Relaxed structures from a DFT study of interstitial As in CdS (F-43m)

They can include metastable forms and reference structures, such as a clean host or a free molecule. Learned potentials proposed many of the starting structures, and made any amorphous part.

A periodic cell (AsCd27S27, charge -1), relaxed in r2SCAN with forces of up to 0.11 eV/Å left:
55
Lattice="-8.8163 0 8.8163 0 8.8163 8.8163 -8.8163 8.8163 0" pbc="T T T"
Cd -5.78 3.008 2.918
Cd -8.746 5.863 2.894
S -10.212 10.173 4.297
S -4.264 4.418 4.392
S -7.234 7.296 4.359
S -8.598 12.828 5.635
Cd -11.686 5.887 5.848
Cd -8.697 8.826 5.809
Cd -11.342 11.946 5.778
Cd -8.751 2.968 5.875
Cd -5.771 5.859 5.863
Cd -2.849 8.755 5.925
Cd -14.561 8.977 5.908
Cd -0.338 6.259 6.297
S -12.995 10.411 7.249
S -7.245 4.394 7.346
S -10.177 7.339 7.294
S -7.216 10.22 7.324
S -4.385 7.356 7.381
S -10.623 13.385 7.765
Cd -8.705 11.917 8.547
Cd -11.637 8.877 8.745
Cd -11.685 2.953 8.801
Cd -14.592 5.866 8.75
Cd -8.735 5.878 8.799
Cd -5.83 8.844 8.841
Cd -14.53 11.74 8.774
Cd -8.799 17.556 8.772
Cd -3.256 5.969 9.179
S -15.968 10.071 10.074
S -10.179 4.357 10.242
S -13.049 7.297 10.185
S -10.162 10.394 10.156
S -7.26 13.233 10.221
S -7.355 7.427 10.268
S -4.344 10.307 10.274
S -10.255 16.161 10.307
S -13.414 13.203 10.524
Cd -17.534 11.496 11.483
Cd -11.608 5.866 11.722
Cd -14.552 8.731 11.682
Cd -2.932 8.807 11.74
Cd -8.789 8.972 11.707
Cd -11.681 11.754 11.675
Cd -6.07 6.104 11.968
As -15.806 12.762 12.881
S -12.983 10.096 13.118
S -10.201 7.419 13.159
S -7.259 10.347 13.206
S -10.223 13.212 13.192
S -13.173 16.219 13.272
Cd -14.41 11.557 14.646
S -13.122 13.182 16.12
S -16.01 16.227 16.137
S -10.21 10.273 16.153

A periodic cell (AsCd27S27, charge +2, atomic moments summing to 0.6 μB), relaxed in r2SCAN with forces of up to 0.11 eV/Å left:
55
Lattice="-8.8163 0 8.8163 0 8.8163 8.8163 -8.8163 8.8163 0" pbc="T T T"
Cd -2.978 2.979 0.014
Cd -5.86 5.903 0.071
Cd -0.653 2.854 3.03
Cd -5.797 2.974 2.965
Cd -8.712 5.893 2.967
Cd -5.789 8.83 3.065
S -4.337 4.413 4.455
S -7.284 7.364 4.451
S -10.452 10.062 4.574
Cd -5.841 0.022 5.841
Cd -8.716 2.999 5.86
Cd -11.711 5.844 5.886
Cd -5.775 5.931 5.901
Cd -8.786 8.736 5.954
Cd -11.764 11.758 5.965
Cd -5.796 11.59 6.152
S -10.146 13.194 7.3
S -7.272 4.45 7.35
S -10.294 7.286 7.389
S -4.289 7.382 7.365
S -13.198 10.216 7.378
S -7.368 10.173 7.461
Cd -5.718 3.041 8.683
Cd -11.473 14.795 8.687
Cd -8.78 5.853 8.807
Cd -5.792 8.811 8.832
Cd -11.698 8.8 8.854
Cd -8.764 11.758 8.878
S -12.899 13.244 10.097
S -10.359 4.492 10.277
S -13.24 7.41 10.322
S -7.364 7.374 10.251
S -10.249 10.274 10.3
S -4.362 10.274 10.315
S -7.291 13.216 10.319
S -10.162 16.228 10.338
S -16.036 10.677 10.616
Cd -5.478 6.203 11.257
Cd -11.791 5.968 11.804
Cd -8.751 8.887 11.776
Cd -11.621 11.776 11.788
Cd -11.816 17.548 11.764
As -15.228 12.442 11.881
S -10.233 7.397 13.213
S -7.279 10.314 13.232
S -10.206 13.26 13.238
S -13.26 16.051 13.241
S -13.131 10.344 13.296
S -16.617 12.72 13.618
Cd -11.646 8.873 14.729
Cd -8.822 6.047 14.751
S -10.219 10.41 16.193
S -13.237 13.265 16.188
S -16.092 16.22 16.21
Cd -8.906 8.786 17.507
